With r2SCAN+D3(BJ), we obtain for ZrTe₂ (space group R3̄m) ((0001) plane strained biaxially by -0.5%) a calculated band gap of 0.00 eV.
With HSE, we obtain for Nb₂O₅ (space group C2/m) (ε_[001] = +1%, uniaxial) a calculated band gap of 4.01 eV. Measurements on unstrained Nb2O5 (amorphous) find a band gap of 3.4 eV.
Calculations on TiSn2S3Se3 (space group P3m1) with HSE06+D3(BJ) yield a calculated band gap of 1.01 eV.
Calculations on β-PbO₂ (ε_[100] = -1.5%, uniaxial) with HSE yield a calculated band gap of 0.34 eV. Experiment gives unstrained PbO2 (β, P42/mnm) an optical gap of 1.7 eV.
Calculations on Sr₂NbO₄ (space group I4/mmm) (ε_[110] = +1%, uniaxial) with HSE yield a calculated band gap of 0.00 eV.
With GGA-PBEsol, we obtain for La₂CuO₂ (space group I4/mmm) (same cell size and shape as La₂ZnO₂) a calculated band gap of 0.00 eV.
Calculations on BaAg₂S₂ (space group P3̄m1) with rSCAN yield a calculated band gap of 1.27 eV.
With HISS, we obtain for Rh₂Cu₃ (space group I4/mmm) (under 8 GPa) (remark: doubtful: it relaxed to a cell whose proportions differ from the given one's by over 8%) a calculated band gap of 0.00 eV.
With HSE06+D3(BJ), we obtain for Cd₅HgS₆ (space group P1) a calculated band gap of 1.97 eV.
Calculations on FrLiCuPo₂ (space group I4̄m2) with BLYP yield a calculated band gap of 0.00 eV.
With revPBE0, we obtain for Ga₂AlNP₂ (space group I4̄m2) (ε_[001] = -1.5%, uniaxial) a calculated band gap of 2.38 eV.
Calculations on B₄P₃N (space group Imm2) with GW (G₀W₀@HSE06) yield a calculated band gap of 1.11 eV.
Calculations on BeCd₂STe₂ (space group P6₃mc) (same cell size and shape as BeZn₂STe₂) with r2SCAN0 yield a calculated band gap of 2.37 eV.
With HISS, we obtain for Pb6SSe5 (space group C2/m) a calculated band gap of 0.90 eV.
With TM, we obtain for Pb₃Se₂Te (space group P3̄m1) a calculated band gap of 0.54 eV.
With HSE, we obtain for GeO (space group P2₁/m) a calculated band gap of 2.81 eV.
Calculations on LiAgB2O4 (space group I-4) with HSE yield a calculated band gap of 4.45 eV.
Calculations on LaYCu₂O₄ (space group P6̄m2) (2/2 SL) with HSE yield a calculated band gap of 3.91 eV.
Calculations on B2 RuHf with HSE yield a calculated band gap of 0.00 eV.
Calculations on Au₃PSe₄ (space group Pmn2₁) with HSE yield a calculated band gap of 1.14 eV.
Calculations on CuGaSeTe (space group I2₁2₁2₁) ((100) plane strained biaxially by +1.6%) with HSE yield a calculated band gap of 1.11 eV. As measured, CuGaSeTe (I-42d) has a band gap of 1.5 eV (film, optical transmittance and reflectance).
Calculations on Y₅AlN₆ (space group Cmmm) with HSE yield a calculated band gap of 1.32 eV.
With PBE0, we obtain for In₄Al₂PAs₅ (space group P3m1) a calculated band gap of 1.71 eV.
With HSE, we obtain for PtIn₄ (space group Pm3̄m) (same cell size and shape as CoIn₄) a calculated band gap of 0.00 eV.
Calculations on SiP (space group P-3m1) (+2% biaxial strain in the (0001) plane, other dimensions held) with revM06 yield a calculated band gap of 2.27 eV. Experiment gives unstrained SiP (Cmc21) a band gap of 1.71 eV.
Calculations on LaCu₄Pd (space group F4̄3m) (same cell size and shape as LaPt₄Pd) with HISS yield a calculated band gap of 0.00 eV.
With HSEsol, we obtain for CSi₂ (space group P2/m) a calculated band gap of 0.00 eV.
With DSH, we obtain for Ga₃PN₂ (space group Cmc2₁) (same cell size and shape as Ga₃AsN₂) a calculated band gap of 2.79 eV.
With HSE, we obtain for CuGaSnTe₄ (space group I4̄) a calculated band gap of 0.95 eV.
Calculations on Mg2RuH6 (space group Fm-3m) with GGA-PBEsol yield a calculated band gap of 2.98 eV.
With HSEsol, we obtain for rock-salt ZrC (space group Fm-3m) (+2% uniaxial strain along [111]) a calculated band gap of 0.00 eV.
With SCAN+rVV10, we obtain for Al2AsSb (space group P-4m2) (+2.4% biaxial strain in the (001) plane) a calculated band gap of 0.84 eV.